crystal	symmetry	system	observed	method	remark	result
trigonal Pt-Co-Pd compound PtCo5Pd2	P3m1, No. 156	-	-	MACE-MPA-0 (machine-learned potential)	-	volume 12.9 Å³/atom
tantalum tungsten telluride TaWTe4	-	2D sheet	-	LDA+SOC	-	vacuum work function 5.07 eV
double perovskite K2LiScF6	-	at 6 GPa	-	DFT (PBE)	-	volume 12.8 Å³/atom
InScN2	P3m1	on the lattice of InGaN2	-	DFT (PBEsol)	-	lowest ω_opt(Γ) (< 0 if imaginary) 91.69 cm-1
cubic calcium titanate	-	+2% biaxial strain in the (001) plane	-	r2SCAN meta-GGA	-	energy relative to the unstrained structure 11.19 meV per atom; mean in-plane stress (negative in compression) 7.535 GPa
rhombohedral Mg2GeSnO6	R3, No. 146	-	-	SevenNet-0+D3(BJ) (machine-learned potential)	-	enthalpy of formation -2.24 eV/atom
monoclinic Ga7AlP3As5	Cm, No. 8	-0.8% biaxial strain in the (001) plane	-	PBE0@PBE	-	calculated E_gap 2.46 eV
trigonal silica	P3_121, No. 152	+3.6% biaxial strain in the (0001) plane	-	PET-OMAD-S (machine-learned potential)	-	energy relative to the unstrained structure 8.018 meV per atom; mean in-plane stress (negative in compression) 2.640 GPa
tetragonal lead rhodium oxide Pb2Rh2O5	P4/mmm, No. 123	-	-	PW91	-	near-Fermi-level density of states (DOS, window half-width ≈ 0.2 eV) 0.752 states/eV per atom
rhombohedral BiSb3S2Te4	R3m, No. 160	+1.2% biaxial strain in the (001) plane	-	HSE06 hybrid DFT	doubtful: the gap is so narrow that the bands may be crossed or inverted	calculated smallest direct gap 0.027 eV
zinc-blende SiGe	F-43m	-1% biaxial strain in the (001) plane	-	DFT (PBE)	-	calculated smallest direct gap 1.385 eV
VSnS3Se	P3m1	-3.6% uniaxial strain along [1-100]	-	MS2	-	net magnetization 0.18 μB/atom
tetragonal zinc tin oxide ZnSnO2	P4mm, No. 99	-	-	PBE0@PBE	-	calculated E_gap 2.90 eV
Ta2TiN3	P-6	-	-	PET-OMat-S (machine-learned potential)	-	stiffness matrix element C44 159.3 GPa
tetragonal lead aluminum niobium oxide Pb2AlNbO6	P4/mmm, No. 123	-1% biaxial strain in the (001) plane	-	HSE06@PBE	-	calculated E_gap 2.54 eV
hexagonal gallium nitride	P6_3/mmc, No. 194	-	GaN (2H, P63mc): band gap 3.4 eV	HSE06@PBE	-	calculated E_gap 2.49 eV
cubic niobium phosphide	Fm-3m, No. 225	-	-	r2SCAN meta-GGA	-	near-Fermi-level density of states (DOS, window half-width ≈ 0.2 eV) 0.690 states/eV per atom; avg. Fermi velocity vF 7.349 10⁵ m/s
trigonal ordered Sc0.5Al0.5N	P-3m1, No. 164	+0.75% biaxial strain in the (0001) plane	-	DFT (PBEsol)	without LO-TO splitting	highest Γ-point phonon frequency 737 cm-1
rutile germanium dioxide	-	-	band gap 4.68 eV (rutile, 10 K, optical absorption)	r2SCAN meta-GGA	-	calculated smallest direct gap 2.198 eV
Pd5AlI2	-	sheet	-	DFT (PBEsol)	-	vacuum work function 4.31 eV
trigonal SrGaGeH	P3m1, No. 156	-	-	WC	-	calculated E_gap 0.25 eV
CoPtF4	Cmmm	-	-	HSE06 hybrid DFT	doubtful: the run may have ended in a false, metastable or unconverged electronic or spin state	max. atomic spin moment ms 2.761 μB
monoclinic titanium vanadium niobium oxide TiV2NbO8	Pm, No. 6	-	-	DFT (PBEsol)	-	shortest Nb–neighbor distance in the first coordination shell 1.840 Å; maximum distance from Nb to its first-shell neighbors 1.980 Å
KFeSe2	C2/c	+3% biaxial strain in the (001) plane	-	DFT (PBE)	not the ground state	volume 29.1 Å³/atom